{"compound": "CoFe3Rh8O16", "space_group": "P-4m2", "system": "pH: 7", "method": "a Pourbaix diagram (r2SCAN+U, with tabulated energies of ions and oxides)", "driving force to decompose in water at pH 7 and 1.23 V [eV per atom]": 0.27, "share of its atoms other than O and H that dissolve or leave as gas at pH 7 and 1.23 V [%]": 0.00, "volume of the solids with oxygen that it turns into at pH 7 and 1.23 V, over its own": 1.1}